First-principles data

PET-MAD-S 1.6 (machine-learned potential) gives KCu2TaSe4 (space group Ama2) an average volume per atom of 26.2 Å³/atom. When KCu2TaSe4 (Ama2) is measured, the volume is 25.52 Å³/atom (diffraction).
PBEsol predicts that trigonal W3Mo5N8 (space group P3m1) has an average volume per atom of 9.9 Å³/atom.